Computed values

Crystal & Space group & Case & Method & Remark & Maximum spin magnetic moment on a single atom [μB] & measured \\
\hline
orthorhombic PuBr$_3$ & Cmcm, #63 & 2D form, number of layers: 1 & optPBE-vdW & - & 5.049 & - \\
monoclinic Ba$_6$S$_5$Te & C2/m, #12 & Bi substitutional on Te, 1 out of 4 & HSE06+SOC & doubtful: differences from other cells or methods may come from unequal k-meshes, smearings or other settings & 0.143 & - \\
monoclinic MnSb$_4$Se$_7$ & C2/m, #12 & - & HSE06 & not the ground state & 4.529 & - \\
orthorhombic MoNb$_2$ZrS$_8$ & Imm2, #44 & - & MS-B86bl & doubtful: a missing or small moment may come from starting with too little spin, or none & 0.001 & - \\
V$_2$TiHfO$_8$ & - & (100)-cut slab, thickness ≈ 10 Å, indices referred to the ordered cell & HISS & - & 0.861 & - \\
hexagonal VCsCl$_3$ (11$\bar{2}$0) surface & P6$_3$/mmc, #194 & film thickness 14.4 Å & r2SCAN+rVV10 & not the ground state & 2.618 & - \\
PrAlH6 & R-3m & (11-20) surface, 15.7 Å film & HSE06 & - & 1.901 & - \\
tetragonal CrBr$_2$ (001) surface & P4$_2$/mnm, #136 & film thickness 7.5 Å & r²SCAN & - & 3.937 & - \\
tetragonal MnK$_2$I$_5$ (100) surface & I4mm, #107 & film thickness 8.3 Å & vdW-DF & - & 3.999 & - \\
triclinic CrGe$_2$F$_6$ & P$\bar{1}$, #2 & - & LDA & - & 3.946 & - \\
zircon-type HoAsO$_4$ (110) surface & - & film thickness 7.5 Å & HSE06 & - & 3.959 & - \\
trigonal GaNiTlF$_6$ & P312, #149 & - & AM05 & - & 1.637 & - \\
Fe2Pd5 & C2/c & (001) surface, 7.0 Å film & HSE06 & doubtful: the result may have an error that comes from the set-up or the analysis & 3.764 & - \\
Ni$_2$SiO$_4$ spinel & - & - & BEEF-vdW & - & 1.578 & Ni2SiO4 (Pnma): ordered moment = 2.03 μB (for Ni, 2 K, neutron powder diffraction) \\
trigonal InSb & P3m1, #156 & Te substitutional on In, 1 out of 18 & HSE06 & - & 0.162 & - \\
tetragonal CoSrNa$_2$O$_4$ (100) surface & I$\bar{4}$, #82 & film thickness 8.5 Å & r²SCAN & - & 2.039 & - \\